| crystal | symmetry | case | functional | remark | result | expt. |
|---|---|---|---|---|---|---|
| GaAl2P3 | Cc | - | r2SCAN | signs depend on the cell's orientation | electrooptic constant r33 1.21 pm/V; electrooptic constant r62 0.82 pm/V; electrooptic constant r21 0.82 pm/V; electrooptic constant r11 -0.80 pm/V; electrooptic constant r42 -0.58 pm/V; electrooptic constant r51 -0.57 pm/V | - |
| Suzuki-type Li6MgBr8 | No. 225 | - | r2SCAN | - | formation energy per atom -1.7 eV per atom | - |
| CoVO4 | C2/m | at 300 K | r²SCAN+U | - | lattice contribution to the thermal conductivity 22 W/(m·K); isotopically pure κph 22 W/(m·K); polycrystalline lattice thermal conductivity (100 nm grain size) 12 W/(m·K); thermal diffusivity due to phonons 8.1 mm²/s; CV per unit volume 2.67 MJ/(m³ K); Cv-weighted anharmonic phonon linewidth as % of frequency 1.0 | - |
| CoGeTeO6 | No. 163 | - | r²SCAN+U | - | root-mean-square displacement of Co along one axis at 0 K 0.042 angstrom; root-mean-square displacement of Ge along one axis at 0 K 0.034 angstrom; root-mean-square displacement of Te along one axis at 0 K 0.028 angstrom; root-mean-square displacement of O along one axis at 0 K 0.051 angstrom | - |
| wurtzite LaN | No. 186 | - | r2SCAN | - | largest thickness-shear coupling k² 31.8 %; maximum effective transverse piezoelectric coefficient e31,f 2.13 C/m²; maximum energy harvesting figure of merit 19.7 GPa | - |
| BaCO3 | No. 160 | - | r2SCAN | - | static k value 8 | BaCO3 (Pnma): static permittivity = 8.53 (powder, 291 K, dielectric measurement at 200 kHz) |
| ordered Hf0.75Zr0.25O2 | No. 121 | p-type transport | HSE06+SOC | - | maximum PF/τ at 300 K 52 ×10¹⁰ W/(m K² s); maximum PF/τ at 600 K 87 ×10¹⁰ W/(m K² s); maximum PF/τ at 900 K 100 ×10¹⁰ W/(m K² s) | - |
| Ba2Ge | Pnma | - | r²SCAN+SOC | The undoped crystal's own electrons and holes change the coefficient by 10 μV/K or more up to 10¹⁸ per cm³ at 300 K, up to 10¹⁹ at 600 K and up to 10²⁰ at 900 K, and the second set's often at heavier doping and lower temperature too. Those values, of which some even have their sign reversed, hang on the gap, and on giving electrons and holes the same relaxation time. r2SCAN usually makes a gap too narrow. HSE06 gives these bands a gap of 0.33 eV | intrinsic carrier conc. (T = 300 K) 2.1e+17 cm⁻³; intrinsic carrier conc. (T = 600 K) 4.4e+18 cm⁻³; intrinsic carrier conc. (T = 900 K) 2e+19 cm⁻³ | - |
| SrB2O4 | Pbcn | electrons | HSE06+SOC | - | Seebeck coefficient S at T = 900 K and doping concentration 1e+18 cm⁻³ -555 μV K⁻¹; Seebeck coefficient S at T = 900 K and doping concentration 1e+19 cm⁻³ -358 μV K⁻¹; Seebeck coefficient S at T = 900 K and doping concentration 1e+20 cm⁻³ -171 μV K⁻¹ | - |
| Cd2GeAs4 | No. 62 | - | r²SCAN+SOC | The undoped crystal's own electrons and holes change the coefficient by 10 μV/K or more up to 10¹⁸ per cm³ at 600 K and up to 10¹⁹ at 900 K, and the second set's often at heavier doping and lower temperature too. Those values, of which some even have their sign reversed, hang on the gap, and on giving electrons and holes the same relaxation time. r2SCAN usually makes a gap too narrow. HSE06 gives these bands a gap of 0.66 eV | intrinsic electrical conductivity divided by the relaxation time at 300 K 0.00078 ×10¹⁸ per Ω m s; intrinsic electrical conductivity divided by the relaxation time at 600 K 0.091 ×10¹⁸ per Ω m s; intrinsic electrical conductivity divided by the relaxation time at 900 K 0.60 ×10¹⁸ per Ω m s | - |
| Pb2OF2 | No. 137 | - | r2SCAN | - | static k value 21 | - |
| Sr2Sc2(B2O5)(BO3)2 | P-1 | holes | r²SCAN+SOC | - | Seebeck coefficient S at T = 300 K and doping concentration 1e+18 cm⁻³ 681 μV K⁻¹; Seebeck coefficient S at T = 300 K and doping concentration 1e+19 cm⁻³ 483 μV K⁻¹; Seebeck coefficient S at T = 300 K and doping concentration 1e+20 cm⁻³ 288 μV K⁻¹; Seebeck coefficient S at T = 300 K and doping concentration 1e+21 cm⁻³ 108 μV K⁻¹ | - |
| AgSbSeS | No. 160 | - | r²SCAN+rVV10 and r²SCAN | - | wavenumber of the most intense infrared band 183 cm^-1; absolute infrared intensity of the most intense band 1071 km/mol; total IR intensity 1405 km/mol; highest polar LO phonon frequency 249 cm^-1 | - |
| Y4CoCr3O12 | No. 2 | - | r²SCAN+U | - | square root of the a-axis mean-square displacement of Cr at 298 K 0.053 angstrom; rms displacement u_rms of Cr along [010] at T = 298 K 0.053 angstrom; rms displacement of Cr along c at 298 K 0.052 angstrom; square root of the a-axis mean-square displacement of O at 298 K 0.070 angstrom; rms displacement u_rms of O along [010] at T = 298 K 0.069 angstrom; rms displacement of O along c at 298 K 0.071 angstrom | - |
| LiLuF4 | No. 88 | - | r2SCAN | - | rms displacement of Li along c at 298 K 0.127 angstrom; 298 K rms displacement ⟨u_⊥c²⟩^(1/2) of lithium atoms 0.103 angstrom; rms displacement of Lu along c at 298 K 0.067 angstrom; 298 K rms displacement ⟨u_⊥c²⟩^(1/2) of lutetium atoms 0.077 angstrom; rms displacement of F along c at 298 K 0.099 angstrom; 298 K rms displacement ⟨u_⊥c²⟩^(1/2) of fluorine atoms 0.103 angstrom | - |
| Bi3NbO7 | No. 20 | - | r2SCAN | - | E_hull 17 meV/atom; crystal binding energy relative to isolated atoms 4.84 eV per atom; density ρ 8.44 g/cm^3; spin-orbit-corrected formation energy per atom -1.695 eV per atom | - |
| Ta4Nb4Ru | No. 139 | - | PBEsol+SOC | - | room-temperature resistivity 22 μΩ cm | - |
| full-Heusler Ru2TiGe | - | - | HSE06+SOC | - | intrinsic carrier conc. (T = 600 K) 7.3e+16 cm⁻³; intrinsic carrier conc. (T = 900 K) 1.7e+18 cm⁻³ | - |
| MgZnSi2As4 | I-4 | holes | HSE06+SOC | - | Seebeck coefficient S at T = 600 K and doping concentration 1e+18 cm⁻³ 562 μV K⁻¹; Seebeck coefficient S at T = 600 K and doping concentration 1e+19 cm⁻³ 369 μV K⁻¹; Seebeck coefficient S at T = 600 K and doping concentration 1e+20 cm⁻³ 207 μV K⁻¹; Seebeck coefficient S at T = 600 K and doping concentration 1e+21 cm⁻³ 93 μV K⁻¹ | - |
| La2Ag2O2TeSe | No. 99 | at 300 kelvin | r2SCAN | - | 50% quantile of the κL-weighted phonon frequency distribution for a 100 nm grain size 112 cm^-1; 90% quantile of the κL-weighted phonon frequency distribution for a 100 nm grain size 366 cm^-1 | - |
| Li2PdH2 | I4/mmm | - | r2SCAN | - | rms displacement of Li along c at 298 K 0.120 angstrom; 298 K rms displacement ⟨u_⊥c²⟩^(1/2) of lithium atoms 0.128 angstrom; rms displacement of Pd along c at 298 K 0.086 angstrom; 298 K rms displacement ⟨u_⊥c²⟩^(1/2) of palladium atoms 0.095 angstrom; rms displacement of H along c at 298 K 0.125 angstrom; 298 K rms displacement ⟨u_⊥c²⟩^(1/2) of hydrogen atoms 0.196 angstrom | - |
| ZnInPS | No. 160 | at 300 kelvin | r2SCAN | - | lattice thermal conductivity κL of an individual 100 nm crystallite along the a axis 5.7 W/(m·K); intragrain lattice thermal conductivity along b for a grain size of 100 nm 5.7 W/(m·K); single-grain lattice thermal conductivity κl (c axis, 100 nm grain) 5.0 W/(m·K) | - |
| AgMgInSe3 | No. 8 | - | r²SCAN+rVV10 | without LO-TO splitting | maximum zone-center phonon frequency (no LO-TO splitting) 301 cm^-1 | - |
| Li7VN4 | No. 137 | electron carriers | r²SCAN+SOC | - | Seebeck coefficient S at T = 300 K and doping concentration 1e+18 cm⁻³ -583 μV K⁻¹; Seebeck coefficient S at T = 300 K and doping concentration 1e+19 cm⁻³ -385 μV K⁻¹; Seebeck coefficient S at T = 300 K and doping concentration 1e+20 cm⁻³ -194 μV K⁻¹; Seebeck coefficient S at T = 300 K and doping concentration 1e+21 cm⁻³ -55 μV K⁻¹ | - |